Calculated properties

We ran SG4 on Ni5 Sc4 Zr1 in #123 and found that its volume is 15.5 Å³/atom.

We ran PET-MAD-S 1.6 (machine-learned potential) on Br4 Cu1 Ga1 in #82 and found that its volume is 29.8 Å³/atom.

We ran PET-OMat-S (machine-learned potential) on Heusler MnCo2Sn and found that its volume is 13.4 Å³/atom. Experimentally, MnCo2Sn (Fm-3m) has a volume of 13.57 Å³/atom (diffraction).

When Ge1 Si1 Ti1 in #38 (biaxial ε_∥ = +1.5%, (010) plane) is calculated with CHGNet 0.3.0 (machine-learned potential), the volume is 15.3 Å³/atom.

When Ir2 Tl5 in #15 is calculated with HSE06, the volume is 23.3 Å³/atom.

When Fe1 Pd6 Sb1 in #123 (biaxial ε_∥ = +3%, (001) plane) is calculated with PBEsol, the volume is 15.3 Å³/atom.

When C14H12N2S4 in P-1 (at 2 GPa) is calculated with r2SCAN+D3(BJ), the volume is 9.9 Å³/atom.

When Bi2 Ge1 S2 Te2 in #44 (under 6 GPa pressure) is calculated with PET-MAD-S 1.6 (machine-learned potential), the volume is 26.8 Å³/atom.

We ran PBEsol on Cr2 Hf1 N5 Ti2 in #160 and found that its volume is 9.4 Å³/atom.

We ran MACE-MPA-0 (machine-learned potential) on La1 Lu2 O7 Ta1 in #63 and found that its volume is 13.5 Å³/atom.

We ran HSE12s on B1 Fe1 Ta1 in #63 (under 8 GPa pressure) and found that its volume is 11.4 Å³/atom.

We ran r2SCAN on Co1 Ge1 Ni3 Si3 in #146 (biaxial ε_∥ = +3%, (0001) plane) and found that its volume is 11.6 Å³/atom.

When Se (selenium) in #221 (under 1.5 GPa pressure) is calculated with HSE12s, the volume is 21.0 Å³/atom. In experiments on Se (P21/c) at ambient pressure, the volume is 29.25 Å³/atom (150 K, diffraction).

When wurtzite ZnO in P63mc (+2.4% biaxial strain in the (10-10) plane) is calculated with PBEsol, the volume is 12.0 Å³/atom. Experiment gives unstrained ZnO (P63mc) a volume of 11.90 Å³/atom (298 K, diffraction).

We ran r2SCAN on B2 FeRh in Pm-3m and found that its volume is 13.4 Å³/atom. When it is measured, the volume is 13.41 Å³/atom (diffraction).

We ran PET-OMat-S (machine-learned potential) on Co7Sn in Fm-3m and found that its volume is 12.0 Å³/atom.

We ran PET-OMat-S (machine-learned potential) on Pb1 Pt1 Sr1 in #198 and found that its volume is 30.5 Å³/atom.

We ran r2SCAN+D3(BJ)-ATM on Al5 Hf2 Ir1 in #12 and found that its volume is 16.6 Å³/atom.

We ran PET-OMat-S+D3(BJ) (machine-learned potential) on C13H10N4S5 in #5 and found that its volume is 12.0 Å³/atom.

We ran HSE06 on Al2 S2 Se3 in #8 and found that its volume is 24.1 Å³/atom.

When Hf3 In2 in #166 (under 1 GPa pressure) is calculated with r2SCAN, the volume is 21.4 Å³/atom.

We ran AM05 on wurtzite cadmium oxide in #186 (uniaxially strained by -2% along [11-20]) and found that its volume is 16.4 Å³/atom. Experimentally, unstrained CdO (Fm-3m) has a volume of 12.94 Å³/atom (diffraction).

We ran r2SCAN on Fe3Al2Si in P-3m1 (+1% biaxial strain in the (0001) plane) and found that its volume is 11.2 Å³/atom.

When Bi9 Cd4 Sr9 in #55 is calculated with HSE06, the volume is 35.2 Å³/atom.

When Sc2S3 in Fddd (-0.8% uniaxial strain along [001]) is calculated with HSE06, the volume is 21.2 Å³/atom.

We ran MS-B86bl on Au1 Pt5 in #123 and found that its volume is 15.3 Å³/atom.

When F3 Kr1 in #14 is calculated with rVV10, the volume is 16.4 Å³/atom.

We ran HSE06 on Ca3 Pt4 Y1 in #139 (uniaxially strained by -1.5% along [001]) and found that its volume is 21.1 Å³/atom.

We ran LDA on CSe2 (carbon diselenide) in #136 (P = 0.5 GPa, starting from P41212) and found that its volume is 25.0 Å³/atom.

We ran PBEsol+D3(BJ) on Ag2 Se1 Sn1 Te3 Zn1 in #8 and found that its volume is 28.5 Å³/atom.

We ran r2SCAN on Cd2 Pb2 S5 Sn1 in #107 (biaxial ε_∥ = -1%, (110) plane) and found that its volume is 23.8 Å³/atom.

We ran PBEsol on ordered Mg0.25Cd0.75S0.5Se0.5 in #160 (biaxial ε_∥ = +2%, (0001) plane) and found that its volume is 21.0 Å³/atom.